Computed values

Task: estimate the DFT (LDA) result for yttrium iron garnet (Y<sub>3</sub>Fe<sub>5</sub>O<sub>12</sub>).
Answer: volume per atom 11 Å³ per atom
When Y3Fe5O12 (Ia-3d) is measured, the volume is 11.84 Å³/atom (diffraction).

Q: What does DFT-r2SCAN give for YNiGe<sub>3</sub> (space group Cmmm, orthorhombic)?
A: The volume per atom is 18 Å³ per atom.

Task: estimate the PBE0 result for trigonal Te.
Answer: volume per atom 37 Å³ per atom
As measured, it has a volume of 33.99 Å³/atom (diffraction).

Q: What does DFT-r2SCAN give for NaYbS<sub>2</sub> (space group R-3m, rhombohedral)?
A: The volume per atom is 22 Å³ per atom.
Measurements on NaYbS2 (R-3m) find a volume of 22.07 Å³/atom (diffraction).

Task: estimate the vdW-DF2 result for ZrCl<sub>3</sub> (space group P6<sub>3</sub>/mcm, hexagonal).
Answer: volume per atom 28 Å³ per atom
In experiments on ZrCl3 (C2/m), the volume is 40.84 Å³/atom (diffraction).

Q: What does DFT-r2SCAN give for Re3B (space group Cmcm)?
A: The volume per atom is 12 Å³ per atom.
Experiment gives it a volume of 12.21 Å³/atom (diffraction).

Q: What does DFT (LDA) give for Mg3Sb2 (space group P-3m1)?
A: The volume per atom is 25 Å³ per atom.
Experimentally, it has a volume of 26.18 Å³/atom (diffraction).

Task: estimate the rVV10 result for NiNb<sub>2</sub>O<sub>6</sub> (space group Pbcn, orthorhombic).
Answer: volume per atom 11 Å³ per atom
Measurements on it find a volume of 11.09 Å³/atom (diffraction).

Q: What does RPBE give for NiSO<sub>4</sub> (space group Cmcm, orthorhombic)?
A: The volume per atom is 12 Å³ per atom.
As measured, it has a volume of 10.68 Å³/atom (diffraction).

Task: estimate the BLYP result for K<sub>2</sub>Hg<sub>3</sub>Sn<sub>2</sub>S<sub>8</sub> (space group Aea2, orthorhombic).
Answer: volume per atom 33 Å³ per atom
Measurements on it find a volume of 27.20 Å³/atom (293 K, diffraction).

Task: estimate the revPBE result for rock-salt NaF.
Answer: volume per atom 14 Å³ per atom
As measured, it has a volume of 12.49 Å³/atom (341 K, diffraction).

Q: What does RPBE give for Sm<sub>2</sub>Ti<sub>2</sub>O<sub>5</sub>S<sub>2</sub> (space group I4/mmm, tetragonal)?
A: The volume per atom is 16 Å³ per atom.
In experiments on it, the volume is 15.22 Å³/atom (diffraction).

Task: estimate the PBE0 result for Ca2N (space group R-3m).
Answer: volume per atom 24 Å³ per atom
As measured, it has a volume of 24.02 Å³/atom (298 K, diffraction).

Task: estimate the DFT (LDA) result for BaSi<sub>2</sub>O<sub>5</sub> (space group Pnma, orthorhombic).
Answer: volume per atom 14 Å³ per atom
In the lab, it shows a volume of 15.05 Å³/atom (diffraction).

Q: What does r2SCAN+rVV10 give for cubic GeTe (space group Fm-3m, cubic)?
A: The volume per atom is 26 Å³ per atom.
Experimentally, it has a volume of 27.16 Å³/atom (diffraction).

Q: What does r2SCAN0 give for NiB (space group Cmcm)?
A: The volume per atom is 8 Å³ per atom.
Experimentally, NiB (Cmcm) has a volume of 8.02 Å³/atom (diffraction).

Task: estimate the rev-vdW-DF2 result for K2Te (space group Fm-3m).
Answer: volume per atom 45 Å³ per atom
When K2Te (Fm-3m) is measured, the volume is 45.15 Å³/atom (diffraction).

Task: estimate the rVV10 result for SnF<sub>4</sub> (space group I4/mmm, tetragonal).
Answer: volume per atom 13 Å³ per atom
In the lab, SnF4 (I4/mmm) shows a volume of 13.01 Å³/atom (diffraction).

Q: What does revTPSS give for scheelite ZrGeO<sub>4</sub>?
A: The volume per atom is 11 Å³ per atom.
Experimentally, it has a volume of 10.41 Å³/atom (diffraction).

Task: estimate the optB88-vdW result for Ba<sub>3</sub>Ta<sub>2</sub>Se<sub>9</sub> (space group P2<sub>1</sub>/c, monoclinic).
Answer: volume per atom 29 Å³ per atom
As measured, it has a volume of 28.37 Å³/atom (273 K, diffraction).

Task: estimate the DFT-r2SCAN result for orthorhombic I (space group Cmce).
Answer: volume per atom 44 Å³ per atom
In the lab, I (Cmce) shows a volume of 41.15 Å³/atom (100 K, diffraction).

Task: estimate the r2SCAN0 result for Ba3ThSe7 (space group Imm2).
Answer: volume per atom 32 Å³ per atom

Q: What does PBE+D3 give for K<sub>2</sub>CuGa<sub>3</sub>Se<sub>6</sub> (space group C2/c, monoclinic)?
A: The volume per atom is 26 Å³ per atom.
Experimentally, it has a volume of 26.18 Å³/atom (293 K, diffraction).

Q: What does DFT-PBE give for CsCl-type HoRh?
A: The volume per atom is 20 Å³ per atom.
Measurements on it find a volume of 19.26 Å³/atom (diffraction).

Q: What does r2SCANh give for SiP2O7 (space group Pa-3)?
A: The volume per atom is 11 Å³ per atom.
Experiment gives SiP2O7 (P21/c) a volume of 11.01 Å³/atom (diffraction).

Q: What does RPBE give for B1 BaSe?
A: The volume per atom is 38 Å³ per atom.
Experimentally, it has a volume of 35.94 Å³/atom (diffraction).

Q: What does PBE0 give for Ti<sub>2</sub>AlC MAX phase?
A: The volume per atom is 14 Å³ per atom.

Task: estimate the DFT-r2SCAN result for sapphire (Al<sub>2</sub>O<sub>3</sub>).
Answer: volume per atom 8 Å³ per atom
As measured, Al2O3 (R-3c) has a volume of 8.47 Å³/atom (diffraction).

Task: estimate the rVV10 result for ilmenite NaBiO3 (space group R-3).
Answer: volume per atom 15 Å³ per atom
In the lab, it shows a volume of 14.31 Å³/atom (diffraction).

Q: What does HSEsol give for zinc-blende GaAs (space group F-43m)?
A: The volume per atom is 22 Å³ per atom.
Experiment gives it a volume of 22.59 Å³/atom (diffraction).

Q: What does r2SCAN+rVV10 give for rock-salt BaO (space group Fm-3m, cubic)?
A: The volume per atom is 21 Å³ per atom.

Q: What does revPBE give for KInSe<sub>2</sub> (space group C2/c, monoclinic)?
A: The volume per atom is 35 Å³ per atom.
As measured, it has a volume of 31.17 Å³/atom (diffraction).